DFT results

formula  space group  case  method  remark  result  experimental value
KHI2  I4/mcm  biaxially strained by -1.5% in the (001) plane  r2SCAN  -  strain normal to the (001) plane 1.242 %  -
BaAgSeF  P4/nmm  -  PBEsol  without LO-TO splitting  top optical phonon 265 cm⁻¹  -
Zr2AuAg  P4/mmm  -  PBEsol  -  volume 19.0 Å³ per atom  -
L10 TaIr  -  -  rSCAN  -  energy of formation -0.65 eV per atom  -
strontium palladium ruthenium germanide (SrPdRuGe2)  I-4m2  -  PBEsol  -  volume 18.8 Å³ per atom  -
AuAg2In  Pmmm  -  OFR2  -  energy of formation -0.11 eV per atom  -
strontium calcium gold antimonide (Sr3CaAu4Sb4)  Fmm2  -  PBEsol  -  volume 27.2 Å³ per atom  -
gallium bismuth sulfide (GaBiS2)  P2/c  -  PBEsol  -  energy of formation -0.47 eV per atom  -
KGaGeSe3S  P1  -  PBEsol+D3(BJ)  -  volume 26.8 Å³ per atom  -
tetragonal rutile SnO2  -  biaxially strained by -3.6% in the (100) plane  HSE06  -  lattice constant c 3.074 Å; density 7.146 g/cm³; mean distance to the nearest neighbour 2.028 Å; shortest distance from Sn to its first shell of neighbours 2.028 Å; longest distance from Sn to its first shell of neighbours 2.064 Å; strain normal to the (100) plane 4.540 %  unstrained SnO2 (cassiterite, P42/mnm): density 6.9 g/cm³ (average for mineral); unstrained SnO2 (rutile, P42/mnm): a = 4.737, c = 3.186 Å (low temperature)
Be4SO3  Amm2  biaxially strained by +2% in the (001) plane  r²SCAN+D3(BJ)  -  lowest optical phonon at the zone centre (negative if imaginary) 143.3 cm⁻¹; mean electronic relative permittivity 3.628; long-wavelength refractive index (mean over directions) 1.905  -
Sb4TeSe5  Cm  -  HSE06+D3(BJ)  -  volume 26.3 Å³ per atom  -
strontium palladium arsenide (SrPdAs)  I41md  -  PBEsol+DMFT  -  largest lasting moment of a d shell in the paramagnet 0.021 μB; largest instantaneous moment of a d shell 0.645 μB; mass enhancement of the quasiparticles 1.016  -
Pb6SeTe5  C2/m  -  PBEsol  doubtful  mean electron mass 0.12 electron masses  -
intermetallic FeAl  Imma  biaxially strained by +2% in the (001) plane  HSE06  doubtful: it relaxed to a cell whose proportions differ from the given one's by over 8%  density of states within about 0.2 eV of the Fermi level 0.303 states/eV per atom; spin polarisation near the Fermi level -47.21 %; largest spin moment on one atom 2.879 μB; energy relative to the unstrained cell 6.499 meV/atom; mean in-plane stress, positive in tension 3.587 GPa  unstrained FeAl (Pm-3m): ordered moment 0 μB (for Fe)
intermetallic HfNbCu  P4/nmm  -  HSE06  -  calculated band gap 0.00 eV  -